Simulation summary

formula	space group	system	theory	mean atomic volume [A^3/atom]	measured
ScAlN2	C2/m	-3% uniaxial strain along [001]	GGA-PBE	9.9	-
wurtzite CuCl	#186	+1.6% axial strain in the [11̄00] direction	PET-OMAD-S+D3(BJ) (machine-learned potential)	17.9	unstrained CuCl (P63mc): volume 21.25 Å³/atom (diffraction)
HgZn₃S₂Te₂	#156	-	Stillinger-Weber (force field)	25.4	-
Nb₆InSn	#200	-	PET-OMat-S (machine-learned potential)	19.0	-
shandite-type Co₃InSnS₂	-	+3% isotropic strain within the (112̄0) plane	GGA-PBE	16.5	-
CrPS4	C2/m	-	optB88-vdW	20.5	CrPS4 (C2): volume 20.16 Å³/atom (diffraction)
Sc3GaN4	Pm-3m	-	GGA-PBE	11.2	-
SrLaZnSbO₆	#216	-	GGA-PBE	13.1	-
hcp Cu	#194	-0.8% isotropic strain within the (0001) plane	PBE+D3(BJ)	11.2	unstrained Cu (Fm-3m): volume 11.81 Å³/atom (diffraction)
Rb₄Fe₂O₅	#15	-	PBE+U	21.0	-
HfMoN2	P-6m2	-	GGA-PBEsol	10.6	-
ZrMn₆Al₃As₃	#187	+1.5% isotropic strain within the (0001) plane	GGA-PBEsol	14.1	-
FeB-type TiSi	-	-	GGA-PBEsol	15.1	-
ordered Mg₀.₂₅Zn₀.₇₅O	#9	-	rigid-ion Morse (force field)	11.7	-
CdZnSSe	#156	at 4 GPa	Stillinger-Weber (force field)	22.4	-
HgZnSn₂O₆	#146	-	SevenNet-0 (machine-learned potential)	12.9	-
PtNiSi₂	#26	+1.6% isotropic strain within the (010) plane	CHGNet 0.3.0 (machine-learned potential)	14.0	-
Cs₃CdCl₅	#140	-	GGA-PBE	39.3	-
Li₂TaNbO₆	#148	+2% isotropic strain within the (101̄0) plane	GGA-PBE	11.2	-
InGa3Al2N6	Cm	+2% biaxial strain in the (001) plane	PET-OMAD-S (machine-learned potential)	12.0	-
SrPb₃S₂Se₂	#166	-	PET-OMAD-S (machine-learned potential)	27.5	-
Tl₂InI₃	#65	at 4.5 GPa	MACE-MPA-0 (machine-learned potential)	32.6	-
ordered Ge₀.₅Si₂.₅N₄	#6	+3% isotropic strain within the (001) plane	GGA-PBEsol	11.2	-
ordered Ga₀.₇₅Al₀.₂₅P	#115	-	LDA	19.8	-